AlCrO3(AsO4) in P-1, no spin by r2SCAN → theoretical band gap 2.72 eV
VScB4 in Cmmm, no. 65 by r2SCAN → theoretical band gap 0.00 eV
KH4Cl5 in I41/a, no. 88 by r2SCAN → theoretical band gap 6.34 eV
K3Ta3O12B2 in P-62m, no. 189 by r2SCAN+rVV10 → theoretical band gap 3.26 eV [expt.: band gap = 4.0 eV (powder, polymerisable complex gel synthesis)]
ScHfZr in Pmmn by r2SCAN → theoretical band gap 0.00 eV
Ir2CrO6 in P42/mnm, no. 136 by r2SCAN+U → theoretical band gap 0.00 eV
NaTlZn2F6 in Pmc21 by HSE06 → theoretical band gap 5.00 eV
Cs3BP2 in C2/c, no. 15 by HSE06 → theoretical band gap 2.42 eV
HgAuCs in Cmcm, no. 63 by r2SCAN → theoretical band gap 0.47 eV
Rb2PdI5 in C2/m by HSE06 → theoretical band gap 0.66 eV
KCr3O8 in C2/m by r2SCAN+U → theoretical band gap 1.92 eV
Co2BiRbO6 in Cmcm, no. 63, spin polarization neglected by r2SCAN+rVV10 → theoretical band gap 1.65 eV
paratellurite (TeO2) by HSE06 → theoretical band gap 4.15 eV [expt.: optical gap = 3.69 eV (from a Tauc plot for an indirect gap, at room temperature, by diffuse reflectance, on a powder)]
CrCs2OF3 in P21/m, no. 11 by r2SCAN+rVV10 → theoretical band gap 2.22 eV
lepidocrocite-type VO2H in Cmc21, no. 36 by HSE06 → theoretical band gap 3.07 eV
VZnAgO4 in Cc, no. 9 by r2SCAN → theoretical band gap 2.67 eV
Tl3InF6 in Fm-3m by HSE06 → theoretical band gap 3.90 eV
PdTlSb2O8 in Immm, no. 71 by HSE06 → theoretical band gap 1.90 eV
Nb3MgS6 in R-3, no. 148 by r2SCAN → theoretical band gap 0.00 eV
Ca2BN5 in P4/mmm, no. 123 by HSE06 → theoretical band gap 2.96 eV
BaSO4 in I-42m, no. 121 by PBE → theoretical band gap 5.47 eV
CoGd6Te2 in P-62m, no. 189 by PBE → theoretical band gap 0.00 eV
CuPS4 in C2/c, no. 15 by DD-r2SCANH with spin-orbit coupling → theoretical band gap 1.94 eV
TiRb2Br4F2 in I4/mmm, no. 139 by DD-r2SCANH with spin-orbit coupling → theoretical band gap 4.19 eV
Ba2CaTeO6 in Fm-3m by r2SCANh → theoretical band gap 5.22 eV
KCu(NO3)2 in R-3 by r2SCAN → theoretical band gap 0.86 eV
HfC2N4 in I4/mmm, no. 139 by HSE06 → theoretical band gap 1.54 eV
Ta2SrBa3O9 in P-3m1, no. 164 by DD-r2SCANH with spin-orbit coupling → theoretical band gap 5.92 eV
delafossite LuAgO2 by r2SCAN → theoretical band gap 2.49 eV
AgNa3S2 in Ibam, no. 72 by r2SCANh → theoretical band gap 3.28 eV
SnAl2AgBa in P4/nmm, no. 129 by r2SCAN+rVV10 → theoretical band gap 0.00 eV
KV4C2O2 in P-3m1 by r2SCAN → theoretical band gap 0.00 eV